Calculated properties

At the PET-OMat-S+D3(BJ) (machine-learned potential) level, MgTiRhAl (F-43m) shows a V/N of 14.7 Å³ per atom.
According to r²SCAN, AgIn2NiBi2 (F222) has a V/N of 22.6 Å³ per atom.
According to PET-OMAD-S (machine-learned potential), YAgZn (P-6m2) has a V/N of 20.2 Å³ per atom.
At the r²SCAN level, ZnSiN2 (R-3m) (+0.5% uniaxial strain along [0001]) shows a V/N of 8.6 Å³ per atom.
According to LDA, stannite Cu2HgSiTe4 has a V/N of 27.0 Å³ per atom.
Experimentally, BiTaO4 (Pnna) has a volume of 13.72 Å³/atom (diffraction). At the AM05 level, BiTaO4 (I41/a) shows a V/N of 13.3 Å³ per atom.
At the HSE06 level, ZnIn4P4S (R3m) shows a V/N of 24.7 Å³ per atom.
According to AM05, MoRu2Si (P4/mmm) has a V/N of 13.2 Å³ per atom.
At the r²SCAN level, Ba2Sr2InGa3Al4 (I4mm) shows a V/N of 27.4 Å³ per atom.
According to HSE06, Au2HgGeTe4 (I-42m) (+0.5% uniaxial strain along [100]) has a V/N of 31.6 Å³ per atom.
At the PBEsol level, Co2Pt8ZnCd (I4/mmm) (under 5 GPa pressure) shows a V/N of 14.1 Å³ per atom.
According to mBEEF, Th2N2Se (P-3m1) has a V/N of 20.0 Å³ per atom.
At the PBEsol level, B3 beryllium telluride (+1% strain applied along the [001] axis) shows a V/N of 22.2 Å³ per atom.
Measurements on LiO2Cl (P42/ncm) at ambient pressure find a volume of 14.35 Å³/atom (293 K, diffraction). According to PET-OMat-S+D3(BJ) (machine-learned potential), LiO2Cl (Cmcm) (under 3 GPa pressure) has a V/N of 12.1 Å³ per atom.
According to LDA, Rh3Sn (Pm-3m) has a V/N of 14.7 Å³ per atom.
According to PBEsol, NbMn4Pb (F-43m) has a V/N of 13.4 Å³ per atom.
According to rSCAN, HfRuNiZn (Pmmm) has a V/N of 14.2 Å³ per atom.
At the PET-OMAD-S (machine-learned potential) level, Tl2SbBi (I-42d) shows a V/N of 38.2 Å³ per atom.
According to LDA, BiRhI6 (C2) has a V/N of 34.3 Å³ per atom.
According to SCAN, GaAl5PAs5 (P3m1) has a V/N of 22.4 Å³ per atom.
At the HSEsol level, Cs2SrRuO6 (Fm-3m) shows a V/N of 16.0 Å³ per atom.
According to r²SCAN+rVV10+SOC, HfCuGe (P-6m2) has a V/N of 15.6 Å³ per atom.
According to PBEsol, orthorhombic lanthanum yttriate (Pnma) (under 9 GPa pressure) has a V/N of 14.1 Å³ per atom.
According to PBEsol, WVTiC3 (P-6) has a V/N of 9.9 Å³ per atom.